Computed values

crystal, space group, system, functional, result, lab value
lead zirconium titanium oxide (Pb₂ZrTiO₆), Pmm2, "+1% equibiaxial strain in (001), other strain components zero", r2SCAN meta-GGA, softest optical mode frequency at q = 0 (negative if unstable) -42.84 cm-1, -
SrMn2O3, Cmmm, -, CHGNet 0.3.0 (machine-learned potential), softest optical mode frequency at q = 0 (negative if unstable) -85.65 cm-1, -
titanium molybdenum nitride (TiMoN₂), R3̄m, -, DFT (PBE), softest optical mode frequency at q = 0 (negative if unstable) 123.2 cm-1, -
ordered Ge₀.₇₅Si₀.₂₅, P4̄m2, uniaxial strain ε = -1.5% along [100], PET-OMat-S (machine-learned potential), softest optical mode frequency at q = 0 (negative if unstable) 88.74 cm-1, -
Cu2ZnSnSe4, I-42m, +1.5% biaxial strain in the (100) plane, PET-MAD-S 1.6 (machine-learned potential), softest optical mode frequency at q = 0 (negative if unstable) 59.93 cm-1, -
hexagonal MoP, -, "+2.4% equibiaxial strain in (0001), other strain components zero", DFT (PBE), softest optical mode frequency at q = 0 (negative if unstable) 352.9 cm-1, -
Cl1 La1 Lu1 P1, R3m, -, SevenNet-0 (machine-learned potential), softest optical mode frequency at q = 0 (negative if unstable) 92.91 cm-1, -
ordered HgS₀.₅Se₀.₅, P3m1, -, PBE+D3(BJ), softest optical mode frequency at q = 0 (negative if unstable) 11.92 cm-1, -
FeNi₂ intermetallic, I4/mmm, -, MEAM (force field), softest optical mode frequency at q = 0 (negative if unstable) 121.6 cm-1, -
BeNi intermetallic, Pm3̄m, "biaxial ε_∥ = -1.6%, (001) plane", PET-MAD-S 1.6 (machine-learned potential), softest optical mode frequency at q = 0 (negative if unstable) 502.0 cm-1, -
Mg3 Se2 Sn1 Te2, Pmmm, -, PET-MAD-S 1.6 (machine-learned potential), softest optical mode frequency at q = 0 (negative if unstable) -99.50 cm-1, -
C1 Ge1 Si2, P3m1, uniaxial strain ε = -2.4% along [0001], DFT-LDA, softest optical mode frequency at q = 0 (negative if unstable) 104.8 cm-1, -
ZnSnBi₂ intermetallic, R3m, -, PET-MAD-S 1.6 (machine-learned potential), softest optical mode frequency at q = 0 (negative if unstable) 29.79 cm-1, -
strontium lead tin selenide (SrPbSn₂Se₆), P4/mmm, -, PET-OMat-S (machine-learned potential), softest optical mode frequency at q = 0 (negative if unstable) -83.71 cm-1, -
ordered Ga₀.₅Al₀.₅N, P3m1, -, DFT (PBE), "softest optical mode frequency at q = 0 (negative if unstable) 182.8 cm-1; orientationally averaged electronic relative permittivity ε_r,∞ 5.160; orientationally averaged refractive index in the long-wavelength limit 2.272; Δn (n_e − n_o) 0.040", "Ga0.5Al0.5N (alloy, P63mc): electronic permittivity 4.4 (film, in the basal plane, infrared ellipsometry)"
layered α-LiAlO₂, -, "+1% equibiaxial strain in (0001), other strain components zero", DFT (PBEsol), "softest optical mode frequency at q = 0 (negative if unstable) 244.7 cm-1; orientationally averaged electronic relative permittivity ε_r,∞ 3.129", -
calcium lanthanum tantalum oxide (CaLaTa₂O₆), Fm3̄m, -, DFT (PBE), softest optical mode frequency at q = 0 (negative if unstable) -147.4 cm-1, -
L12 Cu₃Ag, -, -, PET-OMat-S (machine-learned potential), softest optical mode frequency at q = 0 (negative if unstable) 119.2 cm-1, -
Pb2SnTiO6, P4mm, -, DFT (PBE), "softest optical mode frequency at q = 0 (negative if unstable) 23.88 cm-1; orientationally averaged electronic relative permittivity ε_r,∞ 6.208; orientationally averaged refractive index in the long-wavelength limit 2.492; Δn (n_e − n_o) -0.099", -
potassium indium fluoride (KInF₄), I4̄m2, -, DFT (PBE), "softest optical mode frequency at q = 0 (negative if unstable) -124.2 cm-1; orientationally averaged electronic relative permittivity ε_r,∞ 2.115", -
Ca1 Ga1 Ge1 H1, P3m1, "+2% equibiaxial strain in (0001), other strain components zero", DFT (PBE), softest optical mode frequency at q = 0 (negative if unstable) 122.7 cm-1, -
hcp Co, -, "biaxial ε_∥ = +0.8%, (0001) plane", DFT (PBE), softest optical mode frequency at q = 0 (negative if unstable) 150.1 cm-1, -
magnesium mercury zinc telluride (MgHgZn₂Te₄), P4̄m2, uniaxial strain ε = -2.25% along [100], DFT (PBE), softest optical mode frequency at q = 0 (negative if unstable) 25.71 cm-1, -
ScTlSe2, R-3m, -2.4% uniaxial strain along [0001], PET-OMat-S (machine-learned potential), softest optical mode frequency at q = 0 (negative if unstable) 48.29 cm-1, -